Calculated properties

CoCuNiSi3 (R3m, no. 160) was studied in PET-OMat-S (machine-learned potential), where its formation energy equals -0.3 eV/atom. LaNbO4 (Cmc21, no. 36) was studied in HSE06, where its volume equals 14 Å³/atom. As measured, LaNbO4 (C2/c) has a volume of 13.95 Å³/atom (diffraction). CaIrPtSiGe (P21/m) (2 + 2 superlattice) was studied in HSE06, where its theoretical band gap equals 0.0 eV. Within SOGGA11, Ni2B (I4/mcm, no. 140) is found to have a formation energy of -0.2 eV/atom. In the lab, Ni2B (I4/mcm) shows a formation enthalpy of -63.8 kJ/mol (tetragonal, 298 K). In2AlPBi2 (I-4m2, no. 119) was studied in LDA, where its formation energy equals 0.0 eV/atom. Mo3MnSn2C2 (P3m1, no. 156) was studied in PBEsol, where its density of states within about 0.4 eV of the Fermi level equals 0.692 states/eV per atom, its spin polarisation near the Fermi level equals -14.72 % and its largest spin moment on one atom equals 1.173 μB. Pt2InGaSi2 (P21/m, no. 11) (2/2 SL) was studied in LDA, where its density of states within about 0.4 eV of the Fermi level equals 0.321 states/eV per atom. Within r2SCAN, PtGeO (Pca21, no. 29) is found to have a mean electron effective mass of 0.28 m_e. Within r²SCAN+rVV10, Ba2SbSnP (P21/m, no. 11) (remark: doubtful: the gap is so narrow that the bands may be crossed or inverted) is found to have a theoretical band gap of 0.0 eV. TiWSi2O8 (Imm2, no. 44) (1/1 SL) was studied in LDA, where its density of states within about 0.4 eV of the Fermi level equals 0.353 states/eV per atom, its largest spin moment on one atom equals 0.169 μB and its spin polarisation near the Fermi level equals 9.27 %. Gd2MoO2 (I4/mmm, no. 139) was studied in r2SCAN, where its formation energy equals -1.8 eV/atom. Within PBEsol+SOC, CoNi (P4/mmm, no. 123) (3/3 SL) is found to have a density of states within about 0.4 eV of the Fermi level of 1.251 states/eV per atom, a largest spin moment on one atom of 1.631 μB and a largest orbital moment on one atom, in size of 0.070 μB. Measurements on CoNi (Fm-3m) find an ordered moment of 1.8 μB (for Co, neutron diffraction). Pd5Ru (Cmmm, no. 65) was studied in SevenNet-0 (machine-learned potential), where its volume equals 15 Å³/atom. Within r2SCAN, Hf3Ti3Al2 (Pmm2, no. 25) (1/1 SL) is found to have a density of 8.198 g/cm³, a mean distance to the nearest neighbour of 2.875 Å, a lattice constant a of 4.798 Å, a lattice constant b of 5.823 Å, a lattice constant c of 5.314 Å and a mean distance from Ti to its 12 nearest neighbours of 2.975 Å. Within LDA, a two-dimensional (2D) nanosheet of Ni2AsSe2 (2L, parallel, top-layer Se over bottom-layer As) is found to have a work function of 5.4 eV. Within LDA, SrGeN (P4/nmm, no. 129) is found to have a formation energy of -0.8 eV/atom. LaCuAuGaGe (P-4m2, no. 115) (2/2 SL) was studied in PBEsol, where its bulk modulus equals 103 GPa. Co2Al2SiGe (P4/nmm, no. 129) (2/2 SL) was studied in PET-OMat-S (machine-learned potential), where its formation energy equals -0.4 eV/atom. Within HSE06, Zr2WAu (P4/mmm) is found to have a density of states within about 0.4 eV of the Fermi level of 0.608 states/eV per atom. Sr2FeCuO4 (Amm2, no. 38) (1/1 SL) was studied in MACE-MPA-0 (machine-learned potential), where its shear modulus (Hill average) equals 33.69 GPa, its Young's modulus (Hill average) equals 88.93 GPa, its highest zone-centre vibration of the computed cell equals 506.4 cm⁻¹, its Poisson's ratio (Hill average) equals 0.320, its longitudinal speed of sound in a polycrystal equals 5.082 km/s and its transverse speed of sound in a polycrystal equals 2.616 km/s. KNaCu2TeSe (P3m1) (1 + 1 superlattice) was studied in r2SCAN, where its volume equals 24 Å³/atom. NbSeSH (P3m1, no. 156) (3/3 SL) was studied in rVV10, where its bulk modulus equals 56 GPa. LaYTa2O8 (Cm) (1 + 1 superlattice) was studied in HSE06, where its density equals 7.396 g/cm³, its mean distance to the nearest neighbour equals 2.005 Å, its lattice constant a equals 14.98 Å, its lattice constant b equals 3.899 Å, its lattice constant c equals 5.519 Å and its β of the conventional cell equals 91.06 °. Within PBEsol, WRu2In (Fm-3m, no. 225) is found to have a density of states within about 0.4 eV of the Fermi level of 1.167 states/eV per atom.